Computed values

Cd4ZnSeTe4(100) [I-4m2, no. 119], 4.5 Å thin film by DFT-HSE06 -> calculated smallest direct gap 2.574 eV
W2SnS4Se2 [Cm, no. 8] by DFT (LDA) -> calculated smallest direct gap 0.486 eV
BaTiO3 [C2/m], (001) surface, 6.0 Å film by HISS+SOC -> calculated smallest direct gap 5.707 eV [experiment: bulk BaTiO3 (tetragonal, P4mm): smallest direct gap 3.13 eV (single crystal, 298 K, from k^2 extrapolation, optical absorption edge)]
Sb2OS2 [Cmc21], (110) surface, 3.7 Å film by DFT-HSE06 -> calculated smallest direct gap 2.462 eV
Sr2ZnPAs(100) [P21/m, no. 11], 7.0 Å thin film by SOGGA -> calculated smallest direct gap 0.418 eV
aluminium antimonide(001) [P42/mnm, no. 136], 10.9 Å thin film by HISS+SOC -> calculated smallest direct gap 1.840 eV [experiment: bulk AlSb (zincblende, F-43m): smallest direct gap 2.3 eV (295 K, critical point E0, electroreflectance)]
Zn5SeTe4 [I-4m2, no. 119] by HISS -> calculated smallest direct gap 2.389 eV, hole mass (harmonic mean over directions) 0.274 m_e
KBiTe2(11-20) [R-3m, no. 166], 6.8 Å thin film by HSE12 -> calculated smallest direct gap 1.327 eV
In3GaNAs3 [Cm], (010) surface, 10.1 Å film by DFT-HSE06 -> calculated smallest direct gap 0.980 eV
ZrRuIrAl [F-43m, no. 216] by DFT-HSE06 -> calculated smallest direct gap 0.749 eV
RbZnP [P-6m2], (11-20) surface, 6.1 Å film by DFT (LDA) -> calculated smallest direct gap 0.925 eV
Nb2Te3(010) [P21/m, no. 11], 3.6 Å thin film by HSE12s -> calculated smallest direct gap 0.430 eV
VTe2H [R3m], sheet, 3 layers by HISS -> calculated smallest direct gap 2.069 eV, hole mass (harmonic mean over directions) 0.958 m_e
ZnInPS(11-20) [R3m, no. 160], 16.0 Å thin film by DFT-HSE06 -> calculated smallest direct gap 2.137 eV
Ga2Al3N5 [C2/m, no. 12] by HSEsol -> calculated smallest direct gap 4.165 eV [experiment: Al0.6Ga0.4N (alloy, wurtzite, P63mc): band gap 4.72 eV (film, 295 K, optical transmission)]
KNCO [R3m], (11-20) surface, 12.5 Å film by HISS -> calculated smallest direct gap 6.230 eV
stannite-type Cu2HgSiTe4(100), 12.2 Å thin film by DFT-HSE06 -> calculated smallest direct gap 0.674 eV
Pb3S2Br2 [C2/m], (001) surface, 7.6 Å film by sX-LDA -> calculated smallest direct gap 2.058 eV
CuHg2InSe4(010) [Cm, no. 8], 8.4 Å thin film by DFT-r2SCAN -> calculated smallest direct gap 0.801 eV
Li3AlGa2O6(010) [Cm, no. 8], 4.6 Å thin film by DFT (LDA) -> calculated smallest direct gap 2.383 eV
Tl3Cd2I7 [Pbam], (010) surface, 7.4 Å film by DFT-HSE06 -> calculated smallest direct gap 3.189 eV
trizinc diantimonide(100) [P-1, no. 2], 12.7 Å thin film by WC -> calculated smallest direct gap 0.525 eV
Mg2Al2Se5 [P-3m1], sheet, 2 layers by GW (G0W0@PBEsol) -> calculated smallest direct gap 2.744 eV
Al2BPAs2(11-20) [P3m1, no. 156], 5.6 Å thin film by HISS+SOC -> calculated smallest direct gap 1.008 eV
NaBeP [P63/mmc, no. 194] by r2SCAN+D4 -> calculated smallest direct gap 2.205 eV
Ba5Se4Te [Immm], (100) surface, 7.0 Å film by DFT-r2SCAN -> calculated smallest direct gap 1.392 eV
AgBO2 [C2/c], (001) surface, 5.7 Å film by HSE12 -> calculated smallest direct gap 4.483 eV
CsOsNO3 [Pnma], (010) surface, 10.9 Å film by DFT-HSE06 -> calculated smallest direct gap 4.283 eV
RbNaTlBi [R3m] by DFT-HSE06 -> calculated smallest direct gap 1.063 eV
LiCaAs(001) [Pnma, no. 62], 11.8 Å thin film by DFT-HSE06 -> calculated smallest direct gap 1.256 eV
RbCl3 [P-1, no. 2] by DFT-HSE06 -> calculated smallest direct gap 3.995 eV
ZrSn2SSe5 [Cm, no. 8] by HSE06+D3 -> calculated smallest direct gap 1.318 eV